Compound, Symmetry, System, Functional, Remark, Volume per atom [Å^3/atom], observed
ordered Al0.5In0.5N, "R-3m, no. 166", under uniaxial strain of +1.5% in the [0001] direction, PET-OMat-S (machine-learned potential), -, 10.8, -
InGaAlN3, "P3m1, no. 156", -, DFT-PBEsol, -, 12.4, -
Tl2LiBiCl6, "P4/mmm, no. 123", -, DFT-PBE, -, 31.3, -
Ru4Ir3, "P3m1, no. 156", P = 3 GPa, DFT-PBEsol, -, 13.5, -
ordered In0.5Al0.5BAs2, "R3m, no. 160", -, DFT-PBE, -, 19.9, -
NbPtSe4, "P2/m, no. 10", -, rVV10, -, 23.3, -
CdS, "P6_3mc, no. 186", -, rSCAN, -, 25.4, CdS (F-43m): volume = 24.81 Å³/atom (diffraction)
AuCuSn2, P-3m1, +1.6% biaxial strain in the (0001) plane, DFT (LDA), -, 20.1, -
BiRuFe2O6, "R3, no. 146", P = 5 GPa, PET-OMat-S (machine-learned potential), not the ground state, 11.8, -
TiVNbN3, "P3m1, no. 156", -, PET-OMat-S (machine-learned potential), -, 9.8, -
CsRbSnCl6, "F-43m, no. 216", -, SevenNet-0 (machine-learned potential), -, 33.4, -
NiCuSi4, "P4/mmm, no. 123", P = 6 GPa, MACE-MPA-0 (machine-learned potential), -, 13.6, -
CsAlH4, "I-4m2, no. 119", -, MACE-MPA-0 (machine-learned potential), -, 18.8, -
Cd3In2SiO8, Cm, +2% biaxial strain in the (100) plane, MACE-MPA-0 (machine-learned potential), -, 14.0, -
B2 PdAl, "Pm-3m, no. 221", -, PET-OMat-S (machine-learned potential), -, 14.6, -
ordered Sn0.5Si0.5O2, "P2_1, no. 4", under uniaxial strain of +3.6% in the [100] direction, DFT (r2SCAN), -, 14.9, -
BaSnHf2O6, "P4/mmm, no. 123", -, LAK, -, 14.5, -
BiTiO3, "Pm-3m, no. 221", -, DFT (r2SCAN), -, 12.3, -
ScNbSi2, "Pmn2_1, no. 31", -1.2% (010) biaxial strain, PET-MAD-S 1.6 (machine-learned potential), -, 16.1, -
TaSiC2, "P3m1, no. 156", -, PET-MAD-S 1.6 (machine-learned potential), -, 12.3, -
Pb4SnS5, "I4/mmm, no. 139", -, DFT-PBE, -, 26.5, -
EuGe2-type SrGe2, -, -, PBE+D3(BJ), -, 25.1, volume = 25.11 Å³/atom (diffraction)
MnFe4Pd2Ni3, P4mm, -, PET-OMat-S (machine-learned potential), -, 12.3, -
KLaZr2O6, "P4/mmm, no. 123", -, SevenNet-l3i5 (machine-learned potential), -, 14.6, -